DFT results

PBE predicts that δ-MoN (P63mc) (-1.2% biaxial strain in the (0001) plane) has a lattice constant a of 5.681 Å, a lattice constant c of 5.707 Å, a density of 9.158 g/cm³, a mean distance to the nearest neighbour of 2.144 Å, a shortest distance from N to its first shell of neighbours of 2.126 Å and a longest distance from N to its first shell of neighbours of 2.222 Å. When unstrained MoN (hexagonal) is measured, the density is 9.18 g/cm³ (theoretical density). When unstrained MoN (hexagonal, N superlattice, P63mc) is measured, a = 5.725, c = 5.608 Å.
PBEsol gives ordered Zr$_{0.125}$Ti$_{0.875}$Si (#47) (+2% uniaxial deformation along [100], cell otherwise fixed) (remark: doubtful) an energy relative to the unstrained cell of 2.944 meV/atom.
revPBE gives Ba$_{2}$SrTi$_{3}$O$_{9}$ (#123) a computed smallest direct gap of 2.007 eV.
PBEsol predicts that ordered Ga$_{0.5}$Al$_{0.5}$Sb (#160) has an elastic Debye temperature of 266.6 K.
MACE-MPA-0 (machine-learned potential) predicts that LiBSe$_{2}$ (#160) has a volume of 18.7 Å³ per atom.
PBEsol gives monoclinic hafnium(IV) oxide (-1.5% equibiaxial strain in (100)) a volume of 11.1 Å³ per atom. Experimentally, unstrained HfO2 (P21/c) has a volume of 11.53 Å³/atom (diffraction).
mBJ gives MgZn$_{2}$S$_{2}$Se (#156) a hole mass (harmonic mean over directions) of 0.522 m_e.
SevenNet-0 (machine-learned potential) gives CaSrTi2O6 (P4mm) a volume of 12.2 Å³ per atom.
PBEsol gives double perovskite Sr$_{2}$NiTeO$_{6}$ (#12) (constrained to the Sr$_{2}$ZnTeO$_{6}$ lattice) a computed band gap of 0.38 eV. Measurements on Sr2NiTeO6 (C2/m) find an optical gap of 3.97 eV (at room temperature, by diffuse reflectance, on a powder).
LDA gives Au$_{2}$ZnSnSe$_{4}$ (#39) a computed band gap of 0.00 eV.
r2SCAN predicts that IrSi (iridium monosilicide) (#198) (under uniaxial strain of +1% in the [001] direction) has a computed band gap of 0.00 eV.
B3LYP predicts that Cs$_{2}$HgF$_{4}$ (#139) (+3% (001) biaxial strain, out-of-plane dimension fixed) has a computed band gap of 4.29 eV.
r2SCAN predicts that Rb$_{3}$Co$_{2}$F$_{9}$ (#194) has a magnetic moment of 0.57 μB per atom.
WC gives Hf2MoN3 (P-3m1) a computed band gap of 0.00 eV.
LDA predicts that FePtPdNi (#47) (-0.75% equibiaxial strain in (010)) has a density of states within about 0.2 eV of the Fermi level of 0.971 states/eV per atom, a mean Fermi velocity of 3.022 10⁵ m/s, a spin polarisation near the Fermi level of -55.93 %, a largest spin moment on one atom of 3.105 μB, an energy relative to the unstrained cell of 1.278 meV/atom and a mean in-plane stress, positive in tension of -2.254 GPa.
rev-vdW-DF2 gives BiAlSb2Te6 (R3m) (+0.8% biaxial strain in the (0001) plane) a volume of 31.9 Å³ per atom.